DFT results

Within HSE12s, the Ti-Cu-Ni compound Ti$_{4}$CuNi (P4/mmm) is found to have a calculated E$_{gap}$ of 0.00 eV.

Within DFT-r2SCAN, Sc$_{4}$C$_{2}$SbAs (Amm2) is found to have a calculated E$_{gap}$ of 0.00 eV.

Sc$_{4}$BiTe$_{3}$ (scandium bismuth telluride) (Cmmm) was studied in LAK, where its calculated E$_{gap}$ equals 0.00 eV.

the (11-20) LaOH surface (R-3m) (8.0 Å film) was studied in HISS, where its calculated E$_{gap}$ equals 4.11 eV.

the (0 1 0) MgSiPAs surface (Cc) (8.3 Å film) was studied in DFT-HSE06, where its calculated E$_{gap}$ equals 1.54 eV.

Within DFT-HSE06, the (1 1 0) facet of Au-Cu-In compound AuCuIn (I4mm) (9.6 Å film) is found to have a calculated E$_{gap}$ of 0.00 eV.

In experiments on GdMnO3 (Pnma), the optical gap is 1.2 eV (roughly, taken as an indirect gap, at an unstated temperature, from a Tauc plot of absorption, on a sol-gel sample). the (0 0 1) orthorhombic gadolinium manganite surface (10.6 Å film) was studied in DFT-HSE06 (remark: not the ground state), where its calculated E$_{gap}$ equals 0.85 eV.

Within DFT-PBEsol, the (10-10) facet of YZrP$_{2}$ (yttrium zirconium phosphide) (R-3m) (6.6 Å film) is found to have a calculated E$_{gap}$ of 0.00 eV.

The (0 1 0) facet of Nb-Mo compound Nb$_{5}$Mo (Cmmm) (6.8 Å film) was studied in LDA (VWN), where its calculated E$_{gap}$ equals 0.00 eV.

CaTlI$_{3}$ (calcium thallium iodide) (P2$_{1}$/m) was studied in DFT-HSE06, where its calculated E$_{gap}$ equals 3.91 eV.

Within DFT-r2SCAN, the (11-20) Ca$_{3}$SeC$_{3}$ surface (P-6m2) (10.1 Å film) is found to have a calculated E$_{gap}$ of 0.85 eV.

Within DFT-HSE06, SrCaCu2P2 (P-3m1) (remark: doubtful) is found to have a calculated E$_{gap}$ of 0.41 eV.

Within DFT-HSE06, the (1 0 0) facet of TlSbF$_{6}$ (thallium hexafluoroantimonate) (C2/m) (3.8 Å film) is found to have a calculated E$_{gap}$ of 6.04 eV.

Within HISS, BaCu2Sb2 (P4/nmm) is found to have a calculated E$_{gap}$ of 0.00 eV.

Within DFT-HSE06, the (1 1 1) L12 Tl$_{3}$Yb surface (10.9 Å film) (remark: 4f levels left out) is found to have a calculated E$_{gap}$ of 0.00 eV.

Within DFT-HSE06, the (10-10) facet of Mg-Ni-Au compound Mg$_{4}$NiAu$_{2}$ (R-3m) (5.2 Å film) is found to have a calculated E$_{gap}$ of 0.00 eV.

Within HSEsol, the (1 1 0) BaAs$_{2}$Te$_{2}$Se$_{6}$ surface (P-1) (8.6 Å film) is found to have a calculated E$_{gap}$ of 1.72 eV.

Within TM, the (1 1 0) facet of Mg-Y-Pt compound MgYPt$_{2}$ (P4/mmm) (7.3 Å film) is found to have a calculated E$_{gap}$ of 0.00 eV.

Within DFT-PBEsol, a film, in (10-10) orientation, of Fe$_{3}$Al (triiron aluminide) (about 9 Å thick ({10-10} on the underlying hexagonal axes), with Mn for the outermost Fe) is found to have a calculated E$_{gap}$ of 0.00 eV.

A (110) film of Sr5MgIn4 (about 9 Å thick, with Hg for the outermost In) was studied in DFT (LDA), where its calculated E$_{gap}$ equals 0.00 eV.

Within MGGAC, the (100) surface of LaPdAuSn2 (P4/nmm) (9.2 Å film) is found to have a calculated E$_{gap}$ of 0.00 eV.

the (0 1 0) La$_{2}$LiO$_{3}$H surface (Immm) (5.6 Å film) was studied in DFT-PBEsol, where its calculated E$_{gap}$ equals 1.41 eV.

The (1 0 0) facet of V-Ni compound VNi$_{3}$ (Pmmn) (4.0 Å film) was studied in r2SCAN+rVV10, where its calculated E$_{gap}$ equals 0.00 eV.

Within HSEsol, a film, in (001) orientation, of La-Ru-Sn compound LaRuSn (about 10 Å thick (on the ordered crystal's own axes), with Lu for the outermost La) is found to have a calculated E$_{gap}$ of 0.00 eV.